When Mo2TiSi3 in Amm2 (+1.5% uniaxial strain along [010]) is calculated with r2SCAN (remark: without LO-TO splitting), the highest zone-center phonon frequency is 399 cm⁻¹. When Mg4Te3O in #215 is calculated with rVV10 (remark: without LO-TO splitting), the highest zone-center phonon frequency is 371 cm⁻¹. In the lab, HfS2 (1T, P-3m1) shows a highest zone-centre phonon of 340.2 cm⁻¹ (300 K, Raman scattering). When HfS2 in #61 is calculated with PBEsol (remark: without LO-TO splitting), the highest zone-center phonon frequency is 392 cm⁻¹. When AgCuPS4 in I-4 (-3% biaxial strain in the (001) plane) is calculated with PBEsol (remark: without LO-TO splitting), the highest zone-center phonon frequency is 522 cm⁻¹. When Mn2OsSn in #216 (on the lattice of Mn2FeSn) is calculated with PBEsol (remark: doubtful; without LO-TO splitting), the highest zone-center phonon frequency is 278 cm⁻¹. When unstrained Si3N4 (P31c) is measured, the highest zone-centre phonon is 1034 cm⁻¹ (powder, Raman spectroscopy at room temperature). When α-Si3N4 in P31c (+6.75% shear strain between [0001] and [11-20]) is calculated with r2SCAN (remark: without LO-TO splitting), the highest zone-center phonon frequency is 1044 cm⁻¹. When ordered HfS1.5Se0.5 in #6 is calculated with HSE06+D3 (remark: without LO-TO splitting), the highest zone-center phonon frequency is 328 cm⁻¹. We ran HSE06 on Ra2ZnSeO6 in #225 (on the lattice of Ra2ZnTeO6) (remark: without LO-TO splitting) and found that its highest zone-center phonon frequency is 610 cm⁻¹. When Heusler HfPd2Sn (+1.6% biaxial strain in the (001) plane, other dimensions held) is calculated with PBEsol (remark: without LO-TO splitting), the highest zone-center phonon frequency is 138 cm⁻¹. We ran r²SCAN+rVV10 on ScGeSbTe4 in #160 (+3% biaxial strain in the (0001) plane) (remark: without LO-TO splitting) and found that its highest zone-center phonon frequency is 227 cm⁻¹. We ran PBEsol on Ti3Mo in Cmmm (remark: without LO-TO splitting) and found that its highest zone-center phonon frequency is 262 cm⁻¹. We ran r2SCAN on ordered BeGeP1.5Sb0.5 in #5 (remark: without LO-TO splitting) and found that its highest zone-center phonon frequency is 581 cm⁻¹. When BaS3 in Aea2 is calculated with r2SCAN (remark: without LO-TO splitting), the highest zone-center phonon frequency is 477 cm⁻¹. We ran PET-OMat-S (machine-learned potential) on V4WOs in #65 (remark: without LO-TO splitting) and found that its highest zone-center phonon frequency is 334 cm⁻¹. We ran r2SCAN on GeTe2 in Fdd2 (remark: without LO-TO splitting) and found that its highest zone-center phonon frequency is 259 cm⁻¹. We ran BLYP on beta-NiMn (remark: without LO-TO splitting) and found that its highest zone-center phonon frequency is 208 cm⁻¹. When ordered GaAs0.25P0.25Sb0.5 in #82 (+1% uniaxial strain along [100]) is calculated with PET-OMAD-S (machine-learned potential) (remark: without LO-TO splitting), the highest zone-center phonon frequency is 336 cm⁻¹. We ran MACE-MPA-0 (machine-learned potential) on CaAg2 in #74 (-1.5% biaxial strain in the (010) plane) (remark: without LO-TO splitting) and found that its highest zone-center phonon frequency is 165 cm⁻¹. When Hf3TiCN3 in #47 is calculated with PBEsol (remark: without LO-TO splitting), the highest zone-center phonon frequency is 649 cm⁻¹. When alpha-Mg2C3 (-1.2% biaxial strain in the (001) plane) is calculated with PBEsol (remark: without LO-TO splitting), the highest zone-center phonon frequency is 1758 cm⁻¹. We ran rev-vdW-DF2 on Bi2S2Te in #12 (+0.75% uniaxial strain along [100]) (remark: without LO-TO splitting) and found that its highest zone-center phonon frequency is 231 cm⁻¹. We ran r2SCAN on LiCd2GaTe4 in #121 (at 6 GPa) (remark: without LO-TO splitting) and found that its highest zone-center phonon frequency is 410 cm⁻¹. We ran SevenNet-l3i5 (machine-learned potential) on ordered Zn0.5Hg0.5Se0.75Te0.25 in #156 (on the lattice of Cd2Hg2Se3Te) (remark: without LO-TO splitting) and found that its highest zone-center phonon frequency is 167 cm⁻¹. We ran PBEsol on ordered In1.5Al2.5P3Bi in #160 (remark: without LO-TO splitting) and found that its highest zone-center phonon frequency is 429 cm⁻¹. When ordered MgS0.2Se0.8 in #160 is calculated with PBEsol (remark: without LO-TO splitting), the highest zone-center phonon frequency is 368 cm⁻¹. We ran PBEsol on Nb3VP4 in P3m1 (remark: without LO-TO splitting) and found that its highest zone-center phonon frequency is 417 cm⁻¹. We ran PET-MAD-S 1.6 (machine-learned potential) on Be2Zn2Se3Te in R3m (remark: without LO-TO splitting) and found that its highest zone-center phonon frequency is 551 cm⁻¹. When RbIn2TlSe4 in #187 is calculated with r2SCAN (remark: without LO-TO splitting), the highest zone-center phonon frequency is 206 cm⁻¹. We ran PBEsol on TiV3 in #129 (remark: without LO-TO splitting) and found that its highest zone-center phonon frequency is 265 cm⁻¹. When MoPt2Au2 in #164 (-1% uniaxial strain along [1-100]) is calculated with EAM (force field) (remark: without LO-TO splitting), the highest zone-center phonon frequency is 189 cm⁻¹. We ran HSEsol on Zr2S in #194 (+0.75% uniaxial strain along [0001]) (remark: without LO-TO splitting) and found that its highest zone-center phonon frequency is 336 cm⁻¹. When Cu3Sn2Pb in R32 is calculated with r2SCAN (remark: without LO-TO splitting), the highest zone-center phonon frequency is 210 cm⁻¹.